{"compound": "LiSbS2", "space_group": "R-3m", "system": "on the lattice of LiSbSe2", "method": "PET-MAD-S 1.6 (machine-learned potential)", "remark": "without LO-TO splitting", "highest zone-center phonon [cm-1]": 251}
{"compound": "monoclinic Hf2ZrGeSi2N8", "space_group": "#5", "method": "DFT-PBEsol", "lattice constant a [Å]": 9.359, "lattice constant b [Å]": 7.408, "lattice constant c [Å]": 6.593, "density [g/cm³]": 6.872, "mean distance to the nearest neighbour [Å]": 1.809, "β of the conventional cell [°]": 133.2}
{"compound": "orthorhombic ordered Ge0.25Si0.75O2", "space_group": "#47", "system": "+1.6% isotropic strain within the (001) plane", "method": "PET-OMAD-S+D3(BJ) (machine-learned potential)", "energy relative to the unstrained cell [meV/atom]": 9.817, "mean in-plane stress, positive in tension [GPa]": 11.83}
{"compound": "T′-La2PdO4", "system": "pressure: 6 GPa", "method": "DFT-PBE", "volume [Å³/atom]": 14, "expt.": "La2PdO4 (I4/mmm) at ambient pressure: volume 14.82 Å³/atom (diffraction)"}
{"compound": "cubic Li2AgSn", "space_group": "#225", "method": "PET-MAD-S 1.6 (machine-learned potential)", "bulk modulus [GPa]": 39}
{"compound": "WMo3Se8", "space_group": "P-6m2", "system": "+4.5% shear strain between [0001] and [11-20]", "method": "PBE+D3(BJ)", "theoretical smallest direct gap [eV]": 1.365}
{"compound": "ordered W0.5Mo0.5Se2", "system": "2D sheet, +2.25% in-plane uniaxial strain perpendicular to the shortest lattice vector, other dimensions fixed", "method": "Stillinger-Weber (force field)", "remark": "without LO-TO splitting", "highest zone-center phonon [cm-1]": 392}
{"compound": "layered perovskite Sr2MoO4", "space_group": "I4/mmm", "system": "+2.4% uniaxial strain along [110]", "method": "DFT-PBEsol", "lattice constant a [Å]": 3.900, "lattice constant c [Å]": 12.75, "density [g/cm³]": 5.743, "mean distance to the nearest neighbour [Å]": 2.117, "shortest distance from Mo to its first shell of neighbours [Å]": 1.950, "longest distance from Mo to its first shell of neighbours [Å]": 2.088, "expt.": "unstrained Sr2MoO4 (K2MgF4 type, I4/mmm): a = 3.92, c = 12.84 Å"}
{"compound": "tungsten diselenide", "system": "2D sheet", "method": "DFT-HSE06", "electron affinity [eV]": 3.3}
{"compound": "trigonal ordered Hf0.5Ti0.5SeTe", "space_group": "#156", "method": "SCAN", "theoretical band gap [eV]": 0.0}
{"compound": "cubic praseodymium mononitride", "space_group": "#225", "method": "DFT (LDA)", "density of states within about 0.2 eV of the Fermi level [states/eV per atom]": 3.377, "mean Fermi velocity [10⁵ m/s]": 0.426, "spin polarisation near the Fermi level [%]": 99.23, "largest spin moment on one atom [μB]": 2.273}
{"compound": "cubic manganese monosulfide", "space_group": "#225", "method": "SevenNet-0 (machine-learned potential)", "remark": "without LO-TO splitting", "highest zone-center phonon [cm-1]": 159, "expt.": "MnS (rock salt, Fm-3m): highest zone-centre phonon 185 cm⁻¹ (infrared reflectance)"}
{"compound": "rhombohedral TiBiSc2O6", "space_group": "#146", "method": "DFT-PBE", "volume [Å³/atom]": 13}
{"compound": "alpha-cristobalite SiO2", "space_group": "P43212", "system": "at 7.5 GPa", "method": "DFT-PBEsol", "theoretical band gap [eV]": 5.7, "expt.": "SiO2 (α-quartz, P3121) at ambient pressure: band gap 8.9 eV"}
{"compound": "orthorhombic nickel monosilicide", "space_group": "#59", "system": "pressure: 8 GPa", "method": "DFT-PBE", "remark": "without LO-TO splitting", "highest zone-center phonon [cm-1]": 425, "expt.": "NiSi (Pnma): highest zone-centre phonon 398 cm⁻¹ (film, Raman scattering at room temperature)"}
{"compound": "trigonal W2NbCrN4", "space_group": "#156", "method": "r2SCAN+rVV10", "volume [Å³/atom]": 10}
{"compound": "tetragonal AlTiCN", "space_group": "#123", "method": "PET-OMat-S (machine-learned potential)", "volume [Å³/atom]": 10}
{"compound": "half-Heusler ScAuSn", "space_group": "F-43m", "method": "MACE-MPA-0 (machine-learned potential)", "bulk modulus [GPa]": 82}
{"compound": "monoclinic ordered HfS1.25Te0.75", "space_group": "#6", "method": "PBE+D3(BJ)", "volume [Å³/atom]": 25}
{"compound": "tetragonal Ba2ScNbO6", "space_group": "#123", "system": "under uniaxial strain of +3% in the [110] direction", "method": "DFT-HSE06", "theoretical band gap [eV]": 1.6}
{"compound": "cubic strontium hexaboride", "space_group": "#221", "system": "in the LaB6 lattice", "method": "DFT-PBE", "longitudinal speed of sound in a polycrystal [km/s]": 9.557, "transverse speed of sound in a polycrystal [km/s]": 5.773, "elastic Debye temperature [K]": 875.0, "expt.": "unstrained SrB6 (Pm-3m): Debye temperature 889 K"}
{"compound": "tetragonal Al3As2Sb", "space_group": "#119", "method": "SevenNet-0 (machine-learned potential)", "volume [Å³/atom]": 25}
{"compound": "Cd7HgTe8", "space_group": "Cm", "method": "Stillinger-Weber (force field)", "remark": "without LO-TO splitting", "highest zone-center phonon [cm-1]": 202}
{"compound": "PbBi2TiO6", "space_group": "Pmm2", "method": "DFT-r2SCAN", "theoretical band gap [eV]": 1.9}